First-principles data

We ran PBEsol+DMFT on SnV4C2Se (space group P-6m2) and found that its theoretical bandgap energy is 0.00 eV.

We ran GW (G₀W₀@r2SCAN) on CdB2O4 (space group I4/m) (uniaxially strained by -1.2% along [001]) and found that its theoretical bandgap energy is 4.94 eV.

When La2ZnSb4 (space group P-4m2) (on the lattice of Y2ZnSb4) is calculated with MS0, the theoretical bandgap energy is 0.00 eV.

We ran r²SCAN on Y2Si2O7 (space group P21/m) (+4.5% shear strain between [001] and [010]) and found that its theoretical bandgap energy is 5.94 eV.

When SnRu8Hf4Ge3 (space group Pm-3m) is calculated with MS2, the theoretical bandgap energy is 0.24 eV.

We ran GFN1-xTB (tight binding) on MoWNb2Se8 (space group Pmm2) (uniaxially strained by +1.5% along [100]) (remark: doubtful: it relaxed to a cell whose proportions differ from the given one's by over 8%) and found that its theoretical bandgap energy is 0.00 eV.

We ran GGA-PBEsol on HgCd2Mg2Te5 (space group Cm) ((001) in-plane biaxial strain of +2%, no out-of-plane cell relaxation) and found that its theoretical bandgap energy is 0.79 eV.

We ran GGA-PBEsol on La2SrBaN2O2 (space group R3m) (30% unlike-species pairs, R3m ordering) (remark: doubtful: the gap is so narrow that the bands may be crossed or inverted) and found that its theoretical bandgap energy is 0.02 eV.

When V2La2C3 (space group C2/m) (at the lattice parameters of La2Cr2C3) is calculated with SCAN, the theoretical bandgap energy is 0.00 eV.

When IrBaK2O4 (space group I-4m2) is calculated with r²SCAN, the theoretical bandgap energy is 1.02 eV.

When InScCS (space group P2/m) (+1.5% strain along [001], no Poisson relaxation) is calculated with GGA-PBEsol, the theoretical bandgap energy is 0.00 eV.

When In4Ga2AlAs7 (space group C2) (-1.6% biaxial strain in the (001) plane) is calculated with r²SCAN, the theoretical bandgap energy is 0.69 eV.

We ran HSE on CuTlSe (space group P6_3/mmc) and found that its theoretical bandgap energy is 0.57 eV. In the lab, CuTlSe (P4/nmm) shows a band gap of 0.56 eV (polycrystal, doped, Arrhenius fit of Hall carrier density).

We ran HSE on Ti4CN3 (space group Cmmm) (uniaxially strained by +1.6% along [010]) and found that its theoretical bandgap energy is 0.00 eV.

We ran HSE on SnNbSSe3 (space group Cm) and found that its theoretical bandgap energy is 0.00 eV.

We ran HSE on Mn4MgSe2Te3 (space group I-4m2) (NM calculation) and found that its theoretical bandgap energy is 0.00 eV.

When Zr2SrPbO6 (space group P4/mmm) (6 GPa) is calculated with r²SCAN, the theoretical bandgap energy is 3.68 eV.

We ran LDA on FeNi4Zn2Sn (space group P4/mmm) (on the lattice of FeIr4Zn2Sn) and found that its theoretical bandgap energy is 0.00 eV.

We ran r²SCAN on Cr2Cu2Ca2TeS5 (space group Pm) and found that its theoretical bandgap energy is 0.47 eV.

We ran BEEF-vdW on Fe2S3N (space group C2/m) (C2/m order with 0% unlike pairs) and found that its theoretical bandgap energy is 0.00 eV.

We ran r²SCAN on Ni6Pt2Fe6CoMn (space group Cm) and found that its theoretical bandgap energy is 0.00 eV.

We ran HSE on CuFr2Cl5 (space group P4/mmm) (under biaxial strain of +1.5% in the (001) plane) and found that its theoretical bandgap energy is 0.00 eV.

When Ti3Mo5 (space group P4/mmm) (+2.4% biaxial strain in the (110) plane, other dimensions held) is calculated with HSE03, the theoretical bandgap energy is 0.00 eV.

We ran HSE on ScNaTe2 (space group P6_3/mmc) and found that its theoretical bandgap energy is 1.38 eV. As measured, ScNaTe2 (R-3m) has a band gap of 1.2 eV (powder, optical absorption).

We ran PBE0 on YKCs2Br6 (space group P4/mmm) (67% unlike-species pairs, P4/mmm ordering) and found that its theoretical bandgap energy is 5.50 eV.

We ran HSE on CaZrN2 (space group I41/amd) and found that its theoretical bandgap energy is 0.92 eV.

We ran HSE on zircon-type VGdO4 and found that its theoretical bandgap energy is 4.44 eV.

When SnAg2BaTeS2Se (space group P1) is calculated with HSE, the theoretical bandgap energy is 1.45 eV.

We ran mBEEF on Cr3Ge (space group Pm-3n) (+1% strain along [111], no Poisson relaxation) and found that its theoretical bandgap energy is 0.00 eV. Experimentally, unstrained Cr3Ge (A15, Pm-3n) has a band gap of 0 eV (a metal, no gap).

We ran HSE on SnFe2Sr3Se9 (space group P-3m1) and found that its theoretical bandgap energy is 0.00 eV.

We ran HSE on Mg4Ba4AsP3O2 (space group Amm2) ((010) in-plane biaxial strain of -4.5%, no out-of-plane cell relaxation) and found that its theoretical bandgap energy is 0.62 eV.

When LuPd2Sb (space group Fm-3m) is calculated with rSCAN, the theoretical bandgap energy is 0.00 eV.